First-principles data

Task: estimate the GGA-PBEsol result for monoclinic MnCr5 (space group C2/m).
Answer: volume 11.0 A^3/atom

Task: estimate the GGA-PBEsol result for orthorhombic Ag2CaSiS4 (space group I222).
Answer: volume 20.4 A^3/atom

Q: What does optPBE-vdW give for tetragonal AuAg5Pd2Hf4 (space group I4mm)?
A: The volume is 18.4 A^3/atom.

Task: estimate the PET-OMAD-S (machine-learned potential) result for orthorhombic MoTa3Nb12 (space group Amm2).
Answer: volume 17.4 A^3/atom

Q: What does PET-MAD-S 1.6+D3(BJ) (machine-learned potential) give for orthorhombic ZnMg2S2Se (space group Cmc21)?
A: The volume is 22.4 A^3/atom.

Q: What does PET-OMAD-S (machine-learned potential) give for tetragonal GaB4P4Sb (space group I-4)?
A: The volume is 14.1 A^3/atom.

Task: estimate the r²SCAN result for cubic Ca2RbCsH6 (space group Fm-3m).
Answer: volume 19.0 A^3/atom

Q: What does GGA-PBEsol give for monoclinic InCoTi2 (space group C2/m)?
A: The volume is 16.3 A^3/atom.

Q: What does GGA-PBEsol give for LaU3As4 (space group Pm-3m)?
A: The volume is 24.3 A^3/atom.

Task: estimate the GGA-PBEsol result for cubic ordered Fe3Si0.25Ge0.75 (space group Pm-3m).
Answer: volume 11.0 A^3/atom

Q: What does PET-OMat-S (machine-learned potential) give for tetragonal CoLaGeN (space group P4/nmm)?
A: The volume is 16.1 A^3/atom.

Q: What does WC give for tetragonal MgRbCsI4 (space group I4mm)?
A: The volume is 43.9 A^3/atom.

Measurements on SrZnO2 (Pnma) find a volume of 13.90 Å³/atom (diffraction).
Task: estimate the SevenNet-0 (machine-learned potential) result for orthorhombic strontium zinc oxide (space group Cmcm).
Answer: volume 14.3 A^3/atom

Q: What does PET-MAD-S 1.6 (machine-learned potential) give for monoclinic In2AuAg3Ba3 (space group Cm)?
A: The volume is 30.1 A^3/atom.

Q: What does r²SCAN give for monoclinic Na4K2Cs2Te3Se (space group Pm)?
A: The volume is 36.6 A^3/atom.

Task: estimate the GGA-PBEsol result for MgHfSb (space group Fmmm).
Answer: volume 22.5 A^3/atom

Q: What does r²SCAN give for triclinic Au5Ir (space group P-1) (remark: doubtful)?
A: The volume is 16.9 A^3/atom.

Task: estimate the GGA-PBEsol result for orthorhombic ordered GaSb0.5P0.5 (space group Pmc21).
Answer: volume 24.0 A^3/atom

Q: What does r²SCAN give for Cd4TeSe2S (space group Cm)?
A: The volume is 29.5 A^3/atom.

Experimentally, Sb2Se3 (Pnma) has a volume of 26.92 Å³/atom (diffraction).
Q: What does rev-vdW-DF2 give for orthorhombic antimony selenide (space group Pnma)?
A: The volume is 27.4 A^3/atom.

Q: What does HSE06 give for triclinic PtNb5 (space group P-1)?
A: The volume is 17.3 A^3/atom.

Q: What does HSE06 give for trigonal CdTlAsBr6 (space group P312)?
A: The volume is 35.4 A^3/atom.

Q: What does HSE06 give for monoclinic TlLa2NaSe2S2 (space group P2/m)?
A: The volume is 29.6 A^3/atom.

Task: estimate the HSEsol result for orthorhombic Rh2RuTa (space group Cmcm).
Answer: volume 14.0 A^3/atom